Calculated properties

Q: What does PBE give for MgInCH (space group P4/mmm)?
A: The E_form is 0.5 eV per atom.

Q: What does HSE06 give for a nanosheet of Mg2Cd2I5Cl3 (biaxially strained in plane by +4%)?
A: The calculated Eg (direct) is 3.470 eV.

Q: What does PBEsol give for beta-lithium aluminum hydride (under uniaxial strain of +2% in the [001] direction, other dimensions fixed)?
A: The E(ε) − E(0) is 0.384 meV per atom and the applied uniaxial stress (σ > 0 for tension) is 1.074 GPa.

Q: What does PBEsol+SOC give for molybdenum iron boride (space group P4/mbm)?
A: The electronic DOS in a window of about ±0.2 eV centered on the Fermi energy is 0.541 states/eV per atom and the maximum local spin moment is 1.602 Bohr magnetons.

Q: What does PBE give for Cd2SSe (space group P-4m2) (-1% uniaxial strain along [100])?
A: The min. optical phonon freq. at Γ (imag. as negative) is 46.20 cm^-1.

Task: estimate the PBE result for RuCo3Si8 (space group Cmmm).
Answer: E_form -0.4 eV per atom

Task: estimate the PBEsol result for Fe2RuPt (space group P4/mmm) (P = 2 GPa).
Answer: electronic DOS in a window of about ±0.2 eV centered on the Fermi energy 1.434 states/eV per atom, spin polarization ratio near the Fermi energy -33.62 % and maximum local spin moment 2.428 Bohr magnetons

Task: estimate the PBEsol result for Ge2HfTiO6 (space group I4mm) (remark: without LO-TO splitting).
Answer: maximum zone-center phonon frequency (no LO-TO splitting) 851 cm^-1

Task: estimate the PBEsol result for MnFe4 (space group Fmmm).
Answer: cell length a 2.772 Å, lattice parameter b 3.925 Å, cell parameter along the c axis 19.81 Å, ρ_calc 8.579 g cm⁻³ and average nearest-neighbor distance 2.402 Å

Q: What does optB88-vdW give for manganese(II,III) oxide (space group Fdd2) (under uniaxial strain of -0.8% in the [001] direction)?
A: The magnetic moment is 0.0 Bohr magnetons per atom.
Measurements on unstrained Mn3O4 (spinel) find a saturation moment per atom of 0.264 μB (4 K).

Task: estimate the WC result for Ga2PAs (space group P3m1).
Answer: stiffness matrix element C33 169.3 GPa, stiffness matrix element C44 38.29 GPa, ν_VRH 0.245, Vickers hardness predicted by an empirical model 7.025 GPa, aggregate compressional wave velocity VP 5.426 km/s and transverse wave speed cT in a polycrystalline solid 3.153 km/s

Task: estimate the PBEsol result for Ruddlesden-Popper Sr2ZrO4 (space group I4/mmm) (-4.5% biaxial strain in the (001) plane, other dimensions held) (remark: doubtful).
Answer: hole conductivity effective mass (directional harmonic mean) 1.261 m_0

Task: estimate the PBE+D3 result for SbTe3 (space group R3m) (at 8 GPa).
Answer: electronic DOS in a window of about ±0.2 eV centered on the Fermi energy 0.601 states/eV per atom and average band velocity magnitude at EF 8.357 10⁵ m/s

Q: What does MACE-MPA-0 (machine-learned potential) give for SnGe2SiO8 (space group C2/m) (-1% uniaxial strain along [001])?
A: The volume is 10 Å3/atom.

Task: estimate the HSE06@PBE result for WMoSe4 (space group P-6m2) (+1.5% biaxial strain in the (0001) plane).
Answer: calculated Eg (direct) 1.802 eV
In experiments on unstrained WMoSe4 (alloy, P63/mmc), the smallest direct gap is 1.6 eV (80 K, reflectance).

Task: estimate the r2SCAN result for D023 hafnium trialuminide ((110) biaxial strain, ε∥ = +3%, ε⊥ = 0).
Answer: average nearest-neighbor distance 2.810 Å, minimum first-shell distance around Al 2.809 Å and maximum first-shell bond length around aluminum 3.053 Å

Q: What does HSE06@PBE give for vacancy-ordered double perovskite cesium platinum iodide (biaxially strained by +0.8% in the (111) plane)?
A: The calculated VBM–CBM gap is 1.3 eV.
In the lab, unstrained Cs2PtI6 (Fm-3m) shows an optical gap of 1.3 eV (powder, UV-vis-NIR with integrating sphere).

Task: estimate the HSE06@PBE result for LiGaAsCl (space group I2_12_12_1) (remark: doubtful: the step to a band edge, which was taken from another method's bands, may not hold here).
Answer: calculated VBM–CBM gap 1.9 eV

Q: What does HSEsol give for a nanosheet of As2Br2ClI3?
A: The calculated Eg (direct) is 3.086 eV.

Task: estimate the PBEsol result for a nanosheet of CdNi2Cl6.
Answer: E_form -0.8 eV per atom

Q: What does r2SCAN give for yttrium scandate (space group P3m1)?
A: The volume is 12 Å3/atom.

Task: estimate the r2SCAN+D3(BJ) result for AgAlSSe (space group R3m) (biaxially strained by +3% in the (0001) plane).
Answer: volume 24 Å3/atom

Q: What does PBE+D3(BJ) give for ReSSe (space group R3m)?
A: The electronic DOS in a window of about ±0.2 eV centered on the Fermi energy is 0.680 states/eV per atom and the average band velocity magnitude at EF is 3.577 10⁵ m/s.

Task: estimate the LDA result for In2PSb (space group P3m1).
Answer: min. optical phonon freq. at Γ (imag. as negative) 34.69 cm^-1